First-principles data

compound, theory, volume per atom [Å3/atom], experiment
tetragonal LaVO₄, r2SCAN, 15.2, "LaVO4 (P21/c): volume = 13.90 Å³/atom (293 K, diffraction)"